First-principles data

[PET-MAD-S 1.6+D3(BJ) (machine-learned potential)] TaNbP2 in Imm2: softest optical mode frequency at q = 0 (negative if unstable) = 151.8 1/cm
[MACE-MPA-0 (machine-learned potential)] PdCo3 in Cmmm: softest optical mode frequency at q = 0 (negative if unstable) = 67.79 1/cm
[MACE-MPA-0 (machine-learned potential)] CsLi2Sb in Fm-3m: softest optical mode frequency at q = 0 (negative if unstable) = 77.93 1/cm
[PBEsol] Tl2PbO3 in Cmcm: softest optical mode frequency at q = 0 (negative if unstable) = -67.55 1/cm
[PBE+D3(BJ)] NbOI2 in C2: softest optical mode frequency at q = 0 (negative if unstable) = 54.14 1/cm
[MACE-MPA-0 (machine-learned potential)] CaPbO3 in I4/mcm: softest optical mode frequency at q = 0 (negative if unstable) = -188.2 1/cm
[AM05] Ga2AsBi in P-4m2, -1.5% (110) biaxial strain: softest optical mode frequency at q = 0 (negative if unstable) = 43.21 1/cm
[GFN1-xTB (tight binding)] NbTiS4 in P-6m2: softest optical mode frequency at q = 0 (negative if unstable) = -33.75 1/cm
[r²SCAN] fluorite-type CoSi2 in Fm-3m, -4.5% biaxial strain in the (001) plane: softest optical mode frequency at q = 0 (negative if unstable) = 304.7 1/cm
[MACE-MPA-0 (machine-learned potential)] Cd2SrIrO6 in Fm-3m: softest optical mode frequency at q = 0 (negative if unstable) = -236.5 1/cm
[PBEsol] In3P2As in Imm2: softest optical mode frequency at q = 0 (negative if unstable) = 55.88 1/cm
[PBE] SiO2 in I41/amd: softest optical mode frequency at q = 0 (negative if unstable) = 335.4 1/cm
[PBEsol] CuCrS2 in R3m, +2% (0001) biaxial strain: softest optical mode frequency at q = 0 (negative if unstable) = 80.26 1/cm
[PBE] rhombohedral perovskite KNbO3, -1% [0001] uniaxial strain: softest optical mode frequency at q = 0 (negative if unstable) = 172.8 1/cm, orientationally averaged electronic relative permittivity εr,∞ = 5.191 [observed: unstrained KNbO3 (Amm2): electronic permittivity = 4.5 (single crystal, at 1060 nm, square of refractive index at 1.06 um)]
[PET-OMat-S (machine-learned potential)] anatase TiO2 in I41/amd, [100]–[001] shear strain: +1.5%: softest optical mode frequency at q = 0 (negative if unstable) = 100.7 1/cm
[Stillinger-Weber (force field)] HgZnSeTe in R3m, -1.2% (0001) biaxial strain: softest optical mode frequency at q = 0 (negative if unstable) = 56.50 1/cm
[PBEsol] Ge3N4 in I-43d: softest optical mode frequency at q = 0 (negative if unstable) = 143.5 1/cm, orientationally averaged electronic relative permittivity εr,∞ = 5.820, static refractive index n(0) averaged over directions = 2.412, birefringence (ne − no) = 0.000 [observed: Ge3N4 (Fd-3m): refractive index = 2.4 (Brillouin scattering combined with laser ultrasonics)]
[GFN1-xTB (tight binding)] SnCSi14 in P-42m: softest optical mode frequency at q = 0 (negative if unstable) = 70.00 1/cm
[LDA] BaSrTi2O6 in R3m: softest optical mode frequency at q = 0 (negative if unstable) = 78.97 1/cm
[rev-vdW-DF2] brucite-type H2NiO2, +1.5% (0001) biaxial strain: softest optical mode frequency at q = 0 (negative if unstable) = 308.9 1/cm
[PBE] niccolite (NiAs), -1.6% (0001) biaxial strain: softest optical mode frequency at q = 0 (negative if unstable) = 125.4 1/cm
[GFN1-xTB (tight binding)] Ga5P4As in Cm: softest optical mode frequency at q = 0 (negative if unstable) = 67.17 1/cm
[PBEsol] ScGaN2 in P4/mmm: softest optical mode frequency at q = 0 (negative if unstable) = 101.0 1/cm
[PBE] Rb3BrI2 in P-3m1: softest optical mode frequency at q = 0 (negative if unstable) = 35.32 1/cm
[PET-OMAD-S (machine-learned potential)] In2Ga2P3Sb in Cmm2: softest optical mode frequency at q = 0 (negative if unstable) = 52.34 1/cm
[PBEsol] PbCaHf2O6 in P4/mmm: softest optical mode frequency at q = 0 (negative if unstable) = -195.7 1/cm
[PET-OMAD-S (machine-learned potential)] Sc2YAlN4 in P4/mmm: softest optical mode frequency at q = 0 (negative if unstable) = -186.9 1/cm
[MACE-MPA-0 (machine-learned potential)] RuMo2Si6 in P-3m1: softest optical mode frequency at q = 0 (negative if unstable) = 87.55 1/cm
[PBE] Cu2CdGeSe4 in I-42m: softest optical mode frequency at q = 0 (negative if unstable) = 46.23 1/cm
[MACE-MPA-0 (machine-learned potential)] ThCd2 in P6/mmm: softest optical mode frequency at q = 0 (negative if unstable) = 63.21 1/cm
[MACE-MPA-0 (machine-learned potential)] Al4NPAs2 in R3m: softest optical mode frequency at q = 0 (negative if unstable) = 61.35 1/cm
[PET-MAD-S 1.6 (machine-learned potential)] Zn4SSe2Te in Pm: softest optical mode frequency at q = 0 (negative if unstable) = 49.78 1/cm